DFT-LDA run on Cu14ZnIn (P4/mmm) finished: density of states within about 0.4 eV of the Fermi energy = 0.288 states/eV per atom
AM05 run on NbIr (P4/mmm) finished: density of states within about 0.4 eV of the Fermi energy = 0.820 states/eV per atom
r2SCAN+D3(BJ) run on MgSc2Au (P4/mmm), neutral Mg_Au defect, 32 atoms per supercell finished: density of states within about 0.4 eV of the Fermi energy = 0.625 states/eV per atom
MS-B86bl run on V12Ga3Sn (Pmmm), neutral vanadium on the gallium site (site 2 of 2), 32 atoms per supercell finished: density of states within about 0.4 eV of the Fermi energy = 1.228 states/eV per atom
r2SCAN meta-GGA run on LaYCu4Si4 (Cmmm) finished: density of states within about 0.4 eV of the Fermi energy = 0.239 states/eV per atom, Hill shear modulus = 77.15 GPa, Hill-averaged Young's modulus = 190.2 GPa, ΔH_mix relative to YCu2Si2 (I4/mmm) and LaCu2Si2 (I4/mmm) = 10.68 meV atom⁻¹, polycrystalline Poisson's ratio ν (Hill average) = 0.233, longitudinal sound velocity vl (polycrystalline) = 6.051 km/s
DFT (PBEsol) run on Au3Ag3Al2 (P-62m), Cu_Au defect, 1 out of 9 finished: density of states within about 0.4 eV of the Fermi energy = 0.212 states/eV per atom
DFT-LDA run on yttrium ruthenate pyrochlore finished: density of states within about 0.4 eV of the Fermi energy = 0.709 states/eV per atom, near-EF spin polarization = -5.34 %, maximum site-projected spin moment = 0.108 μB; vs expt.: ordered moment = 1.36 μB (cubic pyrochlore, for Ru, neutron powder diffraction)
DFT (PBEsol) run on A15 V3Co, Bi_V defect, 1 out of 24 (remark: doubtful: the average over energy may be far from the value at the Fermi level itself, and can even change the other way) finished: density of states within about 0.4 eV of the Fermi energy = 1.052 states/eV per atom
r2SCAN+D3(BJ) run on Sr3Cu2Ge3 (Cmcm), neutral Ge interstitial, 32-atom cell finished: density of states within about 0.4 eV of the Fermi energy = 0.463 states/eV per atom
BEEF-vdW run on HfTaSe2Te2 (P2/m), Lu_Hf defect, 1 out of 4 finished: density of states within about 0.4 eV of the Fermi energy = 0.411 states/eV per atom
OFR2 run on Cu3SbS4 (Pmn21), As substituting for Sb, 1 in 4 finished: density of states within about 0.4 eV of the Fermi energy = 0.240 states/eV per atom
DFT-LDA run on zirconium monosilicide (ZrSi) (C2/c) finished: density of states within about 0.4 eV of the Fermi energy = 0.354 states/eV per atom
r2SCAN meta-GGA run on Hf2ZrCo2Si3 (Cmcm) finished: density of states within about 0.4 eV of the Fermi energy = 0.680 states/eV per atom
TASK run on triiron tetraoxide (Fe3O4) (I4_1/amd), Os_Fe defect (6-fold site), 1 out of 12 finished: density of states within about 0.4 eV of the Fermi energy = 0.481 states/eV per atom, near-EF spin polarization = -99.60 %, total magnetization of the cell = 52 μB, maximum site-projected spin moment = 4.095 μB
r2SCAN meta-GGA run on Hf3NbCN2 (Imm2) finished: density of states within about 0.4 eV of the Fermi energy = 0.430 states/eV per atom
r2SCAN+SOC run on CaPt3B (P-6m2) finished: density of states within about 0.4 eV of the Fermi energy = 0.217 states/eV per atom
HSE06 hybrid DFT run on TaMo3Se6Te2 (P1) finished: density of states within about 0.4 eV of the Fermi energy = 0.299 states/eV per atom
HSE06 hybrid DFT run on La4Rh3 (I-43d), neutral La vacancy, 28-atom cell finished: density of states within about 0.4 eV of the Fermi energy = 0.494 states/eV per atom
vdW-DF3-opt1 run on Sc6Al2CO (Fm-3m), neutral Al_i defect, 30 atoms per supercell finished: density of states within about 0.4 eV of the Fermi energy = 0.537 states/eV per atom
r2SCAN+rVV10 run on Ba2CoAgN (P4/mmm) finished: density of states within about 0.4 eV of the Fermi energy = 0.458 states/eV per atom
HSE06 hybrid DFT run on In3BiTe4 (I4/mmm), neutral In-on-Te antisite (next to 2 Bi and 4 In), 32-atom cell finished: density of states within about 0.4 eV of the Fermi energy = 0.361 states/eV per atom
HSE06 hybrid DFT run on RuRh2Pt (I-4m2), neutral Rh_Ru defect, 32 atoms per supercell finished: density of states within about 0.4 eV of the Fermi energy = 0.910 states/eV per atom
DFT (PBEsol) run on Hf2Rh (Fd-3m), Nb_Hf defect (6-fold site), 1 out of 16 finished: density of states within about 0.4 eV of the Fermi energy = 0.970 states/eV per atom
HISS run on YZrAs (P4/nmm) finished: density of states within about 0.4 eV of the Fermi energy = 0.581 states/eV per atom